Simulation summary

When a neutral vacant Ge site (Vac_Ge) in GeSSeSn (R3m) (28-atom cell, from the pure elements) is calculated with optB88-vdW (remark: doubtful: it includes the strain energy of another functional's geometry), the defect formation energy is 0.59 eV.

We ran HSE06@PBE on the (101) surface of reidite (ZrSiO4) (I41/a) (12.9 Å film) and found that its computed band gap is 5.64 eV. As measured, bulk ZrSiO4 (phase not stated) has a band gap of 6.5 eV.

When Co2NbNi (P4/mmm) is calculated with LDA, the density of states within about 0.4 eV of the Fermi level is 0.820 states/eV per atom and the largest spin moment on one atom is 0.332 μB.

We ran HSE06+D3(BJ)-ATM on the O4SiSn (100) surface (P-421m) (11.3 Å film) and found that its computed smallest direct gap is 3.635 eV.

We ran PW91 on the zinc-blende GeSi (110) surface (9.8 Å film, hydrogen-capped) and found that its ionization potential is 4.58 eV.

When a neutral Sb vacancy (site 3 of 5) in Ga3Al2Sb5 (Cm) (30-atom cell, from the pure elements) is calculated with PET-OMat-S (machine-learned potential), the defect formation energy is 2.67 eV.

We ran RPBE on rutile manganese(II) fluoride and found that its computed widest gap near the Fermi level is 2.744 eV and its computed gap between filled and empty levels is 2.744 eV. In the lab, it shows a band gap of 9.0 eV (rutile).

When a neutral F interstitial (F_i) in silver chromium diselenide (R3m) (under +1% of biaxial strain in the (0001) plane, 28-atom cell, from the pure elements) is calculated with r2SCAN (remark: doubtful: it includes the strain energy of another functional's geometry), the defect formation energy is -1.44 eV.

We ran rSCAN on a neutral vacant Ga site (Vac_Ga) in Al3GaN4 (C222) (under -2.4% of biaxial strain in the (110) plane ({100} on the underlying cubic axes), 32-atom cell) and found that its net spin moment of the cell is 3 μB and its largest spin moment on one atom is 0.491 μB.

When the rutile-type silica (001) surface (5.4 Å film) is calculated with HSE06@PBE, the computed band gap is 6.26 eV. When bulk SiO2 (P42/mnm) is measured, the optical gap is 8.75 eV (single crystal, 290 K, optical absorption threshold).

We ran LDA on a Ba-for-Cs substitution (Ba_Cs) in CsH4Rb3 (Pm-3m) (1 in 4) (remark: doubtful) and found that its net spin moment of the cell is 0.001 μB and its largest spin moment on one atom is 0.000 μB.

We ran r2SCAN on Be12Ti (C2/m) and found that its density of states within about 0.4 eV of the Fermi level is 0.199 states/eV per atom.